According to vdW-DF2, C2H3N in P2_1/c (at 6 GPa) has a volume per atom of 8.1 Å³ per atom. In the lab, C2H3N (P21/c) at ambient pressure shows a volume of 9.72 Å³/atom (293 K, diffraction).
According to PET-OMat-S (machine-learned potential), AgAu3Mo4Pd4 in C2 has a volume per atom of 15.9 Å³ per atom.